## ZrCuSiAs-type LaZnAsO in P4/nmm, tetragonal
HSE06 hybrid DFT results
calculated direct gap Eg^dir: 1.31 eV
lab value: optical gap 1.5 eV (direct allowed; weak absorption tail below 3 eV, assigned with bulk data and calculations, optical absorption)

## PbMgSe₂ in P3m1, trigonal
r2SCAN+rVV10 results
static k value: 15.3

## ZrF₄ in P2₁/c, monoclinic
r2SCAN meta-GGA results
magnetization M: 0.00 μB/atom

## NiAs-type TiAs in P6₃/mmc, hexagonal
r2SCAN meta-GGA results
r2SCAN resistivity of a square wire of width 8 nm at 300 K: 27.5 uOhm cm

## La₃GaN in Cmcm, orthorhombic
r2SCAN meta-GGA results
calculated density: 6.42 g/cm3
cohesive energy: 4.78 eV/atom
N(EF): 0.683 per eV per atom

## CaF2 in Pnma, compare: structure
DFT-LDA results
DFT-LDA atomic volume: 11.48 Å³ per atom
LDA formation energy: -4.188 eV/atom
lab value: CaF2 (Fm-3m): volume 13.59 Å³/atom (298 K, diffraction), formation enthalpy -1219.6 kJ/mol

## LuPt in Pm3̄m, cubic, wavelength: 633, thickness: 10
DFT (PBEsol) results
minimum plasma energy over polarizations: 7.48 eV
plasma frequency anisotropy ωp,mid/ωp,max along the principal axes: 1
reflectance (633 nm): 63 %
plasmonic figure of merit −ε′/ε″ at 633 nm: 0.93
CIE 1976 lightness (L*): 75
CIELAB a*: 5

## ZnAlAsTe in R3m, rhombohedral
r2SCAN+rVV10 results
magnetization M: 0.00 μB/atom

## ordered Rb₀.₅K₀.₅O in P6̄2m, hexagonal
HSE06 hybrid DFT results
atomic volume: 19.7 Å³ per atom

## BaBeSiO4 in Cm
r2SCAN, of the electrons alone, at long wavelengths results
optical refractive index: 1.680
optical birefringence: 0.025

## NaBO2 in P63/m
r2SCAN meta-GGA results
atomic volume: 13.0 Å³ per atom
lab value: NaBO2 (R-3c): volume 11.08 Å³/atom (diffraction)

## K₄ZnP₂ in R3̄m, rhombohedral
an independent-particle absorption spectrum (r2SCAN+rVV10, shifted to HSE06's gap) results
remark: by direct transitions alone, 0.79 eV above the indirect gap
optical absorption edge taken at α = 1 μm⁻¹: 2.47 eV

## RbSb(CO₃)F₂ in P1, triclinic
r2SCAN meta-GGA results
atomic volume: 18.4 Å³ per atom

## CdPt₃O₆ in Cmmm, orthorhombic
HSE06 hybrid DFT results
atomic volume: 11.6 Å³ per atom

## orthorhombic KAlO₂
r2SCAN meta-GGA results
optical dielectric constant: 2.59
lowest optical phonon frequency: 23 cm^-1
top of the phonon spectrum at Γ with the LO–TO correction applied: 932 cm^-1
vibrational frequency of potassium moving in phase with its own copies: 142 cm^-1

## LaP3O9 in C2/c
r2SCAN meta-GGA results
atomic volume: 14.0 Å³ per atom
lab value: LaP3O9 (C2221): volume 13.90 Å³/atom (diffraction)